[HISS] Ir2ZnAl, (110) film, about 13 Å thick, with Cu for the outermost Ir: calculated band gap = 0.00 eV
[HSE06] dipalladium silicide (111) (Fm-3m, no. 225), 13.1 Å film: calculated band gap = 0.00 eV; vs lab value: bulk Pd2Si (P-62m): band gap 0 eV (a metal, no gap)
[HSE06] palladium(II) selenite (C2/m, no. 12), sheet, 3 layers: calculated band gap = 2.24 eV; vs lab value: PdSeO3 (P21/m): optical gap 2.71 eV (nanostructure, 2 layers, UV-vis absorption)
[HSEsol] CuInSn2 (110) (P4/mmm, no. 123), 6.8 Å film: calculated band gap = 0.00 eV